Calculated properties

Compound, Symmetry, Case, experiment, Method, Remark, Result
orthorhombic LaGaO₃, -, "Eu_La center, on 1 of 8 sublattice sites", "undoped LaGaO3 (orthorhombic perovskite, Pnma): band gap = 4.4 eV", DFT-PBEsol, -, computed width of the largest electronic gap close to EF 3.289 eV; computed E_LUMO − E_HOMO 0.027 eV
MgSeO₄, #62, "H_O center (site 3 of 3), on 1 of 32 sublattice sites", -, DFT (LDA), doubtful: it includes the strain energy of another functional's geometry, substitution energy 3.00 eV
Sn₂Te₃, #166, -, -, DFT (LDA), -, DOS within ~0.4 eV of EF 0.490 states/eV per atom
PtTa₂Te₆, #12, -, -, rVV10, -, heat of formation -0.25 eV per atom
MgHg2ZnTe4, R3m, "(11-20) surface, 9.0 Å film", -, PET-MAD-S 1.6 (machine-learned potential), -, E_surf 0.25 J m-2
TaN, P-62m, "(10-10) surface, 16.5 Å film", "TaN (phase not stated): work function = 4.3 eV (film, approximate, gate metal)", DFT-r2SCAN, -, WF 4.58 eV
Rb2KTlBr4, P2/m, "Cl substituting for Br (next to 2 K, 3 Rb and 1 Tl), 1 in 16", -, DFT-r2SCAN, -, substitution energy -0.25 eV
AgHg₂InTe₄, #121, "Al_Hg center, on 1 of 8 sublattice sites", -, DFT-r2SCAN, -, cell parameter a 6.596 Å; lattice parameter c 12.78 Å; average of the 4 shortest interatomic distances from the doping site 2.658 Å; relative change in mean atomic volume -0.374 %
Mg₃La₃Au₂In(101̄0) slab, #189, 6.5 Å thin film, -, DFT-HSE06, doubtful: it includes the strain energy of another functional's geometry, E_surf 1.02 J m-2
Mg₂Rh, #189, "Li_Mg center (12-fold site), on 1 of 18 sublattice sites", -, DFT (LDA), -, DOS within ~0.4 eV of EF 0.359 states/eV per atom
Au₆Zn₈Ga(0001) slab, #148, 10.7 Å thin film, -, PET-OMAD-S (machine-learned potential), -, E_surf 1.04 J m-2
HfTiMoNi, -, "(110)-cut slab, about 9 Å thick, with iron in place of the outermost nickel", -, DFT-PBEsol, -, mean NN distance 2.578 Å; z_max − z_min of the atomic positions 6.746 Å; distance from a substituted site to the nearest host atom in the film 2.454 Å
Zr₂V₂Cu₃AgGa₈, #42, -, -, DFT-HSE06, "doubtful: the cells may be in different spin or electronic states, so their differences needn't come from the stated change", atomic volume 15.7 Å^3/atom
Cu₂ZnGeTe₄, #82, "Ta_Cu center (site 2 of 2), on 1 of 8 sublattice sites", -, SCAN+rVV10, doubtful: it includes the strain energy of another functional's geometry, substitution energy 2.23 eV
Ba₂Ag, #157, "Cd_Ag center (site 1 of 2), on 1 of 9 sublattice sites", -, mBEEF, -, DOS within ~0.4 eV of EF 1.159 states/eV per atom
PbTiO₃, #11, -, -, DFT-HSE06, -, cell parameter a 6.231 Å; unit-cell parameter b 3.834 Å; lattice parameter c 6.823 Å
Pt₂AuSn₄, -, "(0001)-cut slab, ~9 Å thick, indexed on the ordered crystal's axes, outermost Sn replaced by Ge", -, MVS, -, WF 4.68 eV
InGaAlP3, Pmm2, -, -, DFT-r2SCAN, -, cell parameter a 3.955 Å; unit-cell parameter b 3.958 Å; lattice parameter c 16.87 Å; density 3.828 g cm⁻³; mean NN distance 2.403 Å; mean separation ⟨d⟩ between phosphorus and its 4 closest neighbors 2.429 Å
SrRuZnP(101) slab, #129, 11.1 Å thin film, -, HSEsol+SOC, -, DOS within ~0.2 eV of EF 0.327 states/eV per atom
Nb3In, Pm-3n, "Au substituting for In, 12.5% Au", -, DFT-HSE06, -, DOS within ~0.4 eV of EF 0.960 states/eV per atom
ordered Mg₁.₅Zn₀.₅ScAu, #115, "Ga_Zn center, on 1 of 4 sublattice sites", -, rVV10, -, DOS within ~0.4 eV of EF 0.502 states/eV per atom
Ti₄IrRh(101) slab, #123, 5.8 Å thin film, -, r²SCAN+SOC, -, E_surf 2.51 J m-2
Nb₄ZnSnC₂, #187, "neutral Sn_Nb center (site 1 of 2), 32 atoms per supercell, pure elements as reference", -, DFT-r2SCAN, -, defect formation energy 4.64 eV
RhPtAg, #129, -, -, vdW-DF3-opt1, -, DOS within ~0.4 eV of EF 0.971 states/eV per atom
ordered AlP₀.₅As₀.₅, #29, "neutral V_P center, 32 atoms per supercell, pure elements as reference", -, PET-OMat-S+D3(BJ) (machine-learned potential), -, defect formation energy 3.07 eV
BaHgSnS₄, #40, -, band gap = 2.77 eV (powder), DD-r²SCANH, -, computed width of the largest electronic gap close to EF 3.493 eV; computed E_LUMO − E_HOMO 3.493 eV
InGaZnO₄, #160, "Fe_Ga center, on 1 of 7 sublattice sites", -, DFT-PBEsol, -, substitution energy 1.99 eV
V₄AuC₂S(112̄0) slab, #187, 4.5 Å thin film, -, DFT-HSE06, -, computed energy gap 0.00 eV
Hf4NbZn5, P4/mmm, "(101) surface, 9.8 Å film", -, optB88-vdW, -, WF 4.24 eV
Ba₂CaFeO₆(110) slab, #225, 5.8 Å thin film, -, DFT-r2SCAN, -, DOS within ~0.2 eV of EF 0.504 states/eV per atom; spin polarization ratio near the Fermi energy 12.72 %; maximum atom-resolved spin moment 1.990 μ_B
AmI₂(001) slab, #14, 15.2 Å thin film, -, MVS, -, maximum atom-resolved spin moment 6.879 μ_B
B₂PSb, #160, "Ge_P center (site 2 of 2), on 1 of 18 sublattice sites", -, DFT-r2SCAN, doubtful, substitution energy 0.72 eV